First-principles data

La5Pt2 (space group C2/c) by GGA-PBEsol → average volume per atom 29.8 Å^3/atom
AlCu<sub>3</sub>Sc<sub>2</sub>Se<sub>8</sub>Si (space group P-4, No. 81) by PET-OMat-S (machine-learned potential) → average volume per atom 24.4 Å^3/atom
β-manganese monoboride by PET-OMat-S (machine-learned potential) → average volume per atom 8.4 Å^3/atom; vs experiment: volume 8.58 Å³/atom (diffraction)
Cr<sub>2</sub>NbS<sub>5</sub>Se (space group Cm, No. 8) by r2SCAN+rVV10 → average volume per atom 19.0 Å^3/atom
As<sub>3</sub>Mg<sub>2</sub>Nb (space group Cmc2<sub>1</sub>, No. 36) by GGA-PBEsol → average volume per atom 23.1 Å^3/atom
Ta2ReMn (space group Pmma) by BEEF-vdW → average volume per atom 15.5 Å^3/atom
Ta3Mo (space group Imma) by PET-OMAD-S (machine-learned potential) → average volume per atom 17.0 Å^3/atom
Al<sub>3</sub>Sc<sub>3</sub>Si<sub>2</sub>Zn (space group P-62m, No. 189) by GGA-PBEsol → average volume per atom 16.8 Å^3/atom
CoFe<sub>2</sub>MnNi<sub>2</sub>Pd<sub>2</sub>Pt<sub>4</sub> (space group Pm, No. 6) by MACE-MPA-0 (machine-learned potential) → average volume per atom 13.9 Å^3/atom
BaCa<sub>4</sub>Zn (space group P4/mmm, No. 123) by GGA-PBEsol → average volume per atom 37.0 Å^3/atom
Ga<sub>2</sub>SeTe<sub>3</sub>Zn (space group P1, No. 1) by HSE → average volume per atom 29.2 Å^3/atom
AlBaFSi (space group P4/nmm, No. 129) by r2SCAN+D4+SOC → average volume per atom 21.6 Å^3/atom
M'-lutetium tantalate (space group P2/c, No. 13) by r²SCAN → average volume per atom 12.0 Å^3/atom; vs experiment: volume 11.92 Å³/atom (diffraction)
Ca<sub>3</sub>O<sub>12</sub>SrZr<sub>4</sub> (space group P-42m, No. 111) by MACE-MPA-0+D3(BJ) (machine-learned potential) → average volume per atom 13.6 Å^3/atom
B<sub>4</sub>Hf<sub>3</sub>Nb<sub>3</sub> (space group Amm2, No. 38) by HSE → average volume per atom 13.5 Å^3/atom
Te<sub>4</sub>Ti<sub>5</sub> (space group I4/m, No. 87) by MACE-MPA-0 (machine-learned potential) → average volume per atom 21.8 Å^3/atom; vs experiment: volume 21.65 Å³/atom (diffraction)